Computed values

- WMoSe4 in P-6m2, +1% biaxial strain in the (0001) plane: LDA theoretical band gap 0.81 eV; vs observed: Mo0.5W0.5Se2 (monolayer, P63/mmc): optical gap 1.57 eV (monolayer, 300 K, photoluminescence)
- Ca2Pd2Ge in Fdd2, +1% biaxial strain in the (100) plane, other dimensions held: PBEsol density of states within about 0.2 eV of the Fermi level 0.340 states/eV per atom, energy relative to the unstrained cell 1.490 meV/atom, mean in-plane stress, positive in tension 1.346 GPa